Simulation summary

La$_3$Co$_2$Si$_2$N$_3$ [I4/mmm, No. 139]; DFT (r2SCAN); heat of formation -1.21 eV atom⁻¹
LiMnO$_2$ [P-1, No. 2]; r²SCAN+U+rVV10; heat of formation -2.07 eV atom⁻¹ [measured: LiMnO2 (Pmmn): formation enthalpy -2.175 eV/atom (powder, 300 K)]
FeNi$_5$ [R32, No. 155]; DFT (r2SCAN); heat of formation -0.03 eV atom⁻¹
Tl$_2$AgAuTe$_4$ [I-42m, No. 121]; HSEsol; heat of formation -0.05 eV atom⁻¹
Pb$_2$Lu$_2$O$_5$ [P2$_1$/m, No. 11]; hybrid DFT (HSE06); heat of formation -2.38 eV atom⁻¹
RbYbBr$_3$ [Pnma, No. 62]; r²SCAN+rVV10; heat of formation -2.14 eV atom⁻¹
Ti$_2$VBN$_2$ [Cmcm, No. 63], NM calculation; DFT-PBE; heat of formation -1.43 eV atom⁻¹
MnBr$_2$ [P-3m1, No. 164]; r²SCAN+U+rVV10; heat of formation -1.23 eV atom⁻¹ [measured: MnBr2 (trigonal, P-3m1): formation enthalpy -379 kJ/mol, or -1.31 eV/atom (298 K)]